First-principles data

Calculations on a 2D sheet of antimony(III) sulfide (Sb₂S₃) (-0.5% in-plane biaxial strain) with PBEsol yield a calculated maximum gap around the Fermi energy of 0.681 eV and a calculated energy gap between occupied and unoccupied states of 0.681 eV.
With PBEsol, we obtain for Cl substituting for O (site 1 of 2) in Mg2ZnO3 [Immm] (1 in 15) a calculated maximum gap around the Fermi energy of 2.522 eV and a calculated energy gap between occupied and unoccupied states of 0.000 eV.
When undoped GaP (cubic, F-43m) is measured, the band gap is 2.26 eV (300 K). With LDA, we obtain for a neutral P interstitial in zinc-blende GaP [F-43m] (32-atom cell) a calculated maximum gap around the Fermi energy of 0.815 eV and a calculated energy gap between occupied and unoccupied states of 0.000 eV.
With revPBE, we obtain for Te substituting for As in Tl3AsS3 [R3m] (1 in 4) a calculated maximum gap around the Fermi energy of 0.657 eV and a calculated energy gap between occupied and unoccupied states of 0.000 eV.
With PBE0@PBE, we obtain for a neutral S-on-Te antisite in SrCaSTe [R3m] (28-atom cell) a calculated maximum gap around the Fermi energy of 3.303 eV and a calculated energy gap between occupied and unoccupied states of 3.303 eV.
Experiment gives Cd0.5Zn0.5S0.5Se0.5 (wurtzite, P63mc) a band gap of 2.45 eV (film, 300 K, optical transmission). Calculations on the point defect S_Se (q = 0) in CdZnSSe [P3m1, No. 156] ((0001) biaxial strain ε = +1% (indexed on the ordered crystal's axes), 36 atoms per cell) with GLLB-SC yield a calculated maximum gap around the Fermi energy of 2.163 eV and a calculated energy gap between occupied and unoccupied states of 2.163 eV.
As measured, Ga2AlN3 (alloy, P63mc) has a band gap of 4.09 eV (film, photoluminescence peak). Calculations on the point defect As_N (site 3 of 6) in Ga₂AlN₃ [P3m1, No. 156] (1 of 18 replaced) with HSE06@PBE yield a calculated maximum gap around the Fermi energy of 2.585 eV and a calculated energy gap between occupied and unoccupied states of 2.585 eV.
With WC, we obtain for the point defect N_O (site 10 of 10) in TaNbV₂O₁₀ [Pm, No. 6] (5% N doping) a calculated maximum gap around the Fermi energy of 0.805 eV and a calculated energy gap between occupied and unoccupied states of 0.039 eV.
Calculations on a neutral Cd interstitial in CdZnGe2O6 [R3] (40-atom cell) with WC yield a calculated maximum gap around the Fermi energy of 1.273 eV and a calculated energy gap between occupied and unoccupied states of 0.574 eV.
Calculations on InGa₂Al₂N₅ [Cm, No. 8] with r²SCAN yield a calculated maximum gap around the Fermi energy of 1.361 eV and a calculated energy gap between occupied and unoccupied states of 1.361 eV.
With PBEsol, we obtain for the point defect V_Si (q = 0) in LuScSi₂O₇ [C2, No. 5] (simulation box of 33 atoms) a calculated maximum gap around the Fermi energy of 3.892 eV and a calculated energy gap between occupied and unoccupied states of 0.124 eV.
Calculations on Al substituting for Ge (site 2 of 2) in Ge3SiO8 [C2] (1 in 6) with PBE yield a calculated maximum gap around the Fermi energy of 3.956 eV and a calculated energy gap between occupied and unoccupied states of 0.128 eV.
Calculations on the point defect V_Ge (q = 0) (next to 1 S and 2 Se) in Ge₄S₂TeSe [Pm, No. 6] (simulation box of 32 atoms) with LDA yield a calculated maximum gap around the Fermi energy of 0.285 eV and a calculated energy gap between occupied and unoccupied states of 0.000 eV.
With PBE0, we obtain for ScInN₂ [R-3m, No. 166] a calculated maximum gap around the Fermi energy of 3.788 eV and a calculated energy gap between occupied and unoccupied states of 3.788 eV.
In the lab, In2O3 (R-3c) shows a band gap of 3.0 eV (corundum type, approximate). Calculations on corundum-type indium sesquioxide with mBJ yield a calculated maximum gap around the Fermi energy of 3.133 eV and a calculated energy gap between occupied and unoccupied states of 3.133 eV.
Calculations on the point defect V_Cd (q = 0) in CdZnSeTe [P3m1, No. 156] (simulation box of 36 atoms) with PBE+D3(BJ) yield a calculated maximum gap around the Fermi energy of 0.821 eV and a calculated energy gap between occupied and unoccupied states of 0.000 eV.
When undoped SbSI (paraelectric orthorhombic Pnma) is measured, the band gap is 1.89 eV (single crystal, 300 K, optical absorption spectroscopy). With PBEsol+D3(BJ), we obtain for Te substituting for I in SbSI [Pnma] (12.5% Te) (remark: doubtful: the moment doesn't fit the electron count, so bands are partly filled on this k-mesh) a calculated maximum gap around the Fermi energy of 0.966 eV and a calculated energy gap between occupied and unoccupied states of 0.000 eV.
Calculations on Al₂AsSb [R3m, No. 160] with PBE0 yield a calculated maximum gap around the Fermi energy of 1.938 eV and a calculated energy gap between occupied and unoccupied states of 1.938 eV.
Calculations on the point defect V_Ti (q = 0) in TiSiC₂ [R3m, No. 160] (simulation box of 28 atoms) with PBEsol+U yield a calculated maximum gap around the Fermi energy of 0.286 eV and a calculated energy gap between occupied and unoccupied states of 0.000 eV.
Calculations on the point defect V_O (q = 0) (next to 4 Cr) in a sheet of Cr₃AlO₄Cl₄ (simulation box of 24 atoms) with HSE06 yield a calculated maximum gap around the Fermi energy of 1.702 eV, a calculated energy gap between occupied and unoccupied states of 1.702 eV, a total magnetization of the cell of 18 μB and a largest local spin magnetic moment μ_spin of 2.951 μB.
When undoped PbS0.5Se0.5 (alloy, Fm-3m) is measured, the band gap is 0.33 eV (300 K). Calculations on the point defect V_Pb (q = 0) in Pb₂SSe [R-3m, No. 166] (simulation box of 28 atoms) with mBJ yield a calculated maximum gap around the Fermi energy of 1.214 eV and a calculated energy gap between occupied and unoccupied states of 0.000 eV.
Calculations on InGaAl₂O₆ [R3, No. 146] with PBE yield a calculated maximum gap around the Fermi energy of 3.177 eV and a calculated energy gap between occupied and unoccupied states of 3.177 eV.
Calculations on hafnium germanate (HfGeO₄) [Cmmm, No. 65] with HSEsol yield a calculated maximum gap around the Fermi energy of 3.061 eV and a calculated energy gap between occupied and unoccupied states of 3.061 eV.
Measurements on MoSSe (Janus 1H monolayer, P3m1) find an optical gap of 1.75 eV (monolayer, 77 K, photoluminescence). With HSE06, we obtain for the point defect Sb_Se in MoSSe [P-6m2, No. 187] (1 of 8 replaced) a calculated maximum gap around the Fermi energy of 0.721 eV and a calculated energy gap between occupied and unoccupied states of 0.000 eV.
Calculations on the point defect Br_Se in Mg₄SSeTe₂ [Pm, No. 6] (1 of 4 replaced) with PBE+D3(BJ) yield a calculated maximum gap around the Fermi energy of 1.429 eV and a calculated energy gap between occupied and unoccupied states of 0.000 eV.
Calculations on the point defect Ge_In in spinel zinc indate [Fd-3m, No. 227] (25% Ge doping) with r²SCAN yield a calculated maximum gap around the Fermi energy of 1.494 eV and a calculated energy gap between occupied and unoccupied states of 0.000 eV.
With HSE03, we obtain for Mg₂STe [Cm, No. 8] a calculated maximum gap around the Fermi energy of 2.528 eV and a calculated energy gap between occupied and unoccupied states of 2.528 eV.
Calculations on In₃GaSe₄ [P3m1, No. 156] with HSE06@PBE yield a calculated maximum gap around the Fermi energy of 0.856 eV and a calculated energy gap between occupied and unoccupied states of 0.856 eV.
With HSEsol, we obtain for a neutral Mg interstitial in MgCd4ZnSe6 [Cm] (36-atom cell) a calculated maximum gap around the Fermi energy of 1.220 eV and a calculated energy gap between occupied and unoccupied states of 1.220 eV.
With revPBE, we obtain for Ti3Se2O4 [C2] a calculated maximum gap around the Fermi energy of 1.372 eV and a calculated energy gap between occupied and unoccupied states of 1.372 eV.
In the lab, undoped MgO (rock-salt, Fm-3m) shows a band gap of 7.8 eV (approximate). Calculations on the point defect As_O in magnesia (MgO) [Fm-3m, No. 225] (1 of 16 replaced) with r²SCAN0 yield a calculated maximum gap around the Fermi energy of 4.151 eV, a calculated energy gap between occupied and unoccupied states of 0.000 eV, a total magnetization of the cell of 1 μB and a largest local spin magnetic moment μ_spin of 0.363 μB.
Calculations on the point defect V_Zn (q = 0) (site 2 of 3) in Cd₂Zn₃S₃Te₂ [R3m, No. 160] (simulation box of 30 atoms) with r²SCAN (remark: doubtful: the moment doesn't fit the electron count, so bands are partly filled on this k-mesh) yield a calculated maximum gap around the Fermi energy of 1.362 eV and a calculated energy gap between occupied and unoccupied states of 0.000 eV.